Q: What does PBEsol+DMFT give for Al2Ru [No. 139]?
A: The largest long-lived d-shell local moment in the paramagnetic state is 0.038 μ_B, the largest unscreened (instantaneous) d-shell local moment is 1.383 μ_B and the QP mass enhancement is 1.093.

Task: estimate the GGA-PBEsol result for Mo substituting for Hf (site 1 of 3) in Hf3Ti3VN7 [R3m] (16.7% Mo).
Answer: electronic density of states near the Fermi level (within about 0.4 eV) 0.453 states/eV per atom

Task: estimate the HSE12s result for the (3 1 1) surface plane of antifluorite Mg2Si (d_slab = 11.4 Å).
Answer: calculated lowest direct bandgap 0.365 eV
Experimentally, bulk Mg2Si (Fm-3m) has a smallest direct gap of 2.17 eV (roughly, at 77 K, by reflectivity).

Q: What does SevenNet-0 (machine-learned potential) give for NbMgCa4O6 [No. 12]?
A: The B0 is 110 GPa.

Q: What does MVS give for a neutral Ga-site vacancy (V_Ga) (site 1 of 3) in AlGa3P2Sb2 [No. 6] (32 atoms/cell)?
A: The calculated maximum gap around the Fermi energy is 0.226 eV and the calculated HOMO-LUMO gap is 0.000 eV.

Task: estimate the r²SCAN result for Au at the Pt position (Au_Pt) (site 2 of 3) in Pt5MoV4 [No. 123] (dopant: Au, 20%).
Answer: a-axis lattice constant 2.696 angstrom, c 19.88 angstrom, average bond length at the dopant site (12 nearest neighbors) 2.810 angstrom and relative change in mean atomic volume 1.556 %

Q: What does r2SCAN+D3(BJ) give for USb2O6 [No. 12]?
A: The mean interlayer distance is 4.940 angstrom.

Task: estimate the HSE result for the (0 1 0) surface plane of VCa2O4 [No. 55] (d_slab = 4.6 Å).
Answer: mean nearest-neighbour (NN) spacing 1.993 angstrom, vertical distance between the film's topmost and bottommost nuclei 3.243 angstrom and min. internuclear distance 1.828 angstrom

Q: What does SCAN+rVV10 give for the (1 1 0) surface plane of ordered In0.5Ga0.5Sb [No. 26] (d_slab = 3.9 Å)?
A: The electron affinity χ is 3.79 eV.

Task: estimate the GGA-PBEsol result for Zn at the W position (Zn_W) in 2H-WTe2 (sublattice concentration 1/8) (remark: doubtful: it includes the strain energy of another functional's geometry).
Answer: energy of substitution 2.06 eV

Task: estimate the MACE-MPA-0 (machine-learned potential) result for CuO2Br [R-3m].
Answer: cell volume per atom 13.6 Å^3/atom

Task: estimate the r2SCAN+SOC result for the (1 1 0) surface plane of AgAuSc [No. 107] (d_slab = 5.0 Å) (remark: doubtful: it includes the strain energy of another functional's geometry).
Answer: surface energy 1.18 J/m^2

Q: What does DFT-LDA give for Rh at the Ni position (Rh_Ni) in rhombohedral NiLaO3 (dopant: Rh, 25%)?
A: The electronic density of states near the Fermi level (within about 0.4 eV) is 0.572 states/eV per atom, the spin polarization near the Fermi level is -1.90 %, the total spin magnetic moment of the cell is 1.234 μ_B and the largest atomic spin magnetic moment is 0.313 μ_B.

Q: What does HISS give for the (1 1 0) surface plane of Ni2Ti6N [No. 12] (d_slab = 11.4 Å) (remark: doubtful: it includes the strain energy of another functional's geometry)?
A: The surface energy is 2.48 J/m^2.

Task: estimate the r²SCAN result for the (0 0 1) surface plane of NaP [No. 19] (d_slab = 10.0 Å).
Answer: electron affinity χ 1.19 eV

Q: What does r²SCAN give for BiAu2Mg [No. 123]?
A: The cell volume per atom is 20.9 Å^3/atom.

Q: What does HSE give for the (001) surface of Co2SnGe [P21/c] (8.1 Å film)?
A: The electronic density of states near the Fermi level (within about 0.2 eV) is 0.520 states/eV per atom.

Task: estimate the HSE result for Ir substituting for Co in Co2HfSi2 [I4/mmm] (1 in 10).
Answer: energy of substitution -0.96 eV

Task: estimate the r2SCAN+rVV10 result for Pd at the Ir position (Pd_Ir) in GaIr3La2 [No. 166] (sublattice concentration 1/12).
Answer: energy of substitution -0.18 eV

Task: estimate the r²SCAN result for the (11-20) surface plane of GaV2C [No. 160] (d_slab = 5.8 Å).
Answer: net magnetic moment μ 0.25 μ_B/atom

Task: estimate the AM05 result for a neutral Al-site vacancy (V_Al) in AlRu2BiO6 [No. 146] (40 atoms/cell) (remark: doubtful: the smearing may have much effect on the result).
Answer: electronic density of states near the Fermi level (within about 0.4 eV) 0.672 states/eV per atom, spin polarization near the Fermi level -5.32 %, total spin magnetic moment of the cell 1.372 μ_B and largest atomic spin magnetic moment 0.536 μ_B

Task: estimate the HSE result for a neutral Mg interstitial (Mg_i) in MoMg3O6 [No. 148] (40 atoms/cell).
Answer: calculated maximum gap around the Fermi energy 2.338 eV, calculated HOMO-LUMO gap 1.505 eV and total spin magnetic moment of the cell 2 μ_B

Q: What does GGA-PBEsol give for TiTaSi2 [No. 166]?
A: The electronic density of states near the Fermi level (within about 0.2 eV) is 0.603 states/eV per atom and the Fermi velocity averaged over the Fermi surface is 4.054 10⁵ m/s.

Q: What does HSE give for the (11-20) surface plane of Cd3MgSTe3 [No. 160] (d_slab = 4.5 Å)?
A: The mean nearest-neighbour (NN) spacing is 2.639 angstrom, the vertical distance between the film's topmost and bottommost nuclei is 2.940 angstrom and the min. internuclear distance is 2.463 angstrom.